DFT results

compound, symmetry, case, method, remark, result, experimental value
hexagonal SiC, "P-6m2, No. 187", -, rev-vdW-DF2, without LO-TO splitting, top zone-centre optical mode 998 cm^-1, "SiC (3C (zinc blende), F-43m): highest zone-centre phonon = 797.5 cm⁻¹ (292 K, FTIR reflectance)"
antifluorite Rb2S, -, -1.6% biaxial strain in the (001) plane, DFT-PBEsol, -, vL (polycrystal) 3.170 km/s; vt (polycrystal) 1.627 km/s; Debye temperature from elastic constants 163.6 K, -
rock-salt HfN, -, at 3 GPa, PET-OMAD-S (machine-learned potential), -, G_VRH 160.7 GPa; isotropic Young's modulus in the Voigt–Reuss–Hill (VRH) scheme 400.7 GPa; elastic stiffness c11 602.3 GPa; elastic stiffness c12 94.69 GPa; elastic stiffness c44 117.3 GPa; isotropic Poisson ratio (VRH) 0.247, "HfN (Fm-3m) at ambient pressure: C11 = 679 GPa (295 K, neutron scattering), C12 = 119 GPa (295 K, neutron scattering); HfN (cubic, Fm-3m) at ambient pressure: shear modulus = 202 GPa, Poisson's ratio = 0.25; HfN (fcc, Fm-3m) at ambient pressure: Young's modulus = 530 GPa; HfN (rock salt, Fm-3m) at ambient pressure: C44 = 150 GPa"
trigonal WSiN2, "P3m1, No. 156", -, DFT-PBE, -, computed band gap Eg 0.0 eV, -
tetragonal Ta3Ru2Al, "P4/mmm, No. 123", -, MACE-MPA-0 (machine-learned potential), without LO-TO splitting, top zone-centre optical mode 225 cm^-1, -
L12 YAl3, "Pm-3m, No. 221", -, DFT-PBE, -, volume 19 A^3/atom, -
hexagonal CdSnS2, "P-6m2, No. 187", -, DFT-PBEsol, -, crystal density 4.736 g/cc; average nearest-neighbor distance ⟨dNN⟩ 2.676 angstrom; a 4.635 angstrom; lattice parameter c 5.564 angstrom; average of the 4 shortest interatomic distances from the Sn site 2.702 angstrom, -
cubic CoRu3Al4, "Im-3m, No. 229", -, DFT-PBEsol, -, volume 13 A^3/atom, -